Crystal  Symmetry  System  Method  Remark  Result  lab value
Co4Al5Si3  P-43m  -  r²SCAN  -  bulk modulus 151 GPa  -
SrCaNI  P-3m1  -  PET-MAD-S 1.6 (machine-learned potential)  -  volume 25 Å³ per atom  -
Ba2Sc2O5  P4/mmm  at 6 GPa  HSE  -  calculated band gap 3.0 eV  -
At8BeZn3  C2  -  r²SCAN+rVV10  doubtful: it includes the strain energy of another functional's geometry  energy of mixing from BeAt2 and ZnAt2 in the Ibam structure 4.035 meV/atom  -
In6TeS5  Cm  -  LDA  -  electron effective mass 0.11 electron masses  -
ZnGa2GeN4  I-42m  -  evGW0@PBEsol  -  calculated band gap 3.1 eV  ZnGa2GeN4 (alloy, P63mc): band gap = 3.02 eV
AsBGaN  P-6m2  at 1 GPa  r²SCAN+D3(BJ)  -  volume 16 Å³ per atom  -
Al5N4Sb  I-4m2  -  r²SCAN-L  -  volume 13 Å³ per atom  -